DFT results

Ba2LuAgO4 (P4/mmm) by r²SCAN => formation energy from the elements -2.65 eV/atom
PbSnS2 (Pmc2_1) by r2SCAN+rVV10 => formation energy from the elements -0.60 eV/atom
ordered ZnSe0.2S0.8 (I-4) by HSE06 => formation energy from the elements -0.95 eV/atom
HfTiZnN (Cmcm) by r²SCAN => formation energy from the elements -1.18 eV/atom
Sr24Ti7SnO40 (I-4m2) by r2SCANh => formation energy from the elements -3.12 eV/atom
In3Al8SbP12 (P1) by r²SCAN => formation energy from the elements -0.52 eV/atom
Cs2K2Au (P4/mmm) by r2SCAN+rVV10 => formation energy from the elements -0.09 eV/atom
Sr3In4Pb (Cmcm) by r2SCAN+rVV10 => formation energy from the elements -0.64 eV/atom
Ta2CTe2 (P-3m1) by vdW-DF-cx => formation energy from the elements -0.53 eV/atom
BiTe (bismuth monotelluride) (P-3m1) by vdW-DF-cx => formation energy from the elements -0.18 eV/atom; vs lab value: formation enthalpy = -34 kJ/mol, or -0.1762 eV/atom (298 K, EMF of concentration cells)
ordered Ag2Hg0.125Cd0.875SiS4 (Cm) by HSEsol => formation energy from the elements -0.56 eV/atom
MgInCrS4 (Imma) by r²SCAN => formation energy from the elements -1.12 eV/atom
Hg8Cd7WTe8S8 (P1) by r2SCAN+rVV10 => formation energy from the elements -0.29 eV/atom
CePd2Ga2 (P4/nmm) by r²SCAN => formation energy from the elements -0.83 eV/atom
Cu2ZnGeSe2S2 (C2) by r²SCAN => formation energy from the elements -0.50 eV/atom
BaZnGeS4 (I222) by r²SCAN => formation energy from the elements -1.23 eV/atom
Cu2GeTe2S (Imm2) by r²SCAN => formation energy from the elements -0.17 eV/atom
Ga8BiSb7 (F-43m) by r2SCAN+rVV10 => formation energy from the elements -0.18 eV/atom
NaV6Se8 (R-3) by r2SCAN+rVV10 => formation energy from the elements -0.95 eV/atom
Ga2SiTe (I-42d) by HSEsol => formation energy from the elements -0.19 eV/atom
Nb8FeRh23 (P4/mmm) by PBEsol => formation energy from the elements -0.52 eV/atom
TbAs3Se6 (P2_1/m) by r2SCAN+rVV10 => formation energy from the elements -0.62 eV/atom
InGe2Te3 (Immm) by r2SCAN+rVV10 => formation energy from the elements -0.13 eV/atom
Tl3NdS3 (P2_1/m) by r2SCAN+rVV10 => formation energy from the elements -1.14 eV/atom
Ti2Cu (I4/mmm) by r2SCAN+rVV10 => formation energy from the elements -0.12 eV/atom; vs lab value: formation enthalpy = -24.6 kJ/mol (calorimetry)
Mg8Cd8OTe8Se7 (P1) by HSEsol => formation energy from the elements -0.94 eV/atom
HfTi2Sn (Cmcm) by r²SCAN => formation energy from the elements -0.35 eV/atom
Ag2SbSe3 (Pnma) by r2SCAN+rVV10 => formation energy from the elements -0.17 eV/atom
Cu (Fm-3m) by PBEsol => formation energy from the elements 0.00 eV/atom
Sc11Ga20ReO48 (F222) by r²SCAN => formation energy from the elements -2.59 eV/atom
MgZr4C3 (P6_3/mmc) by r²SCAN => formation energy from the elements -0.79 eV/atom
beta-Ta (P42/mnm) by PBEsol => formation energy from the elements 0.01 eV/atom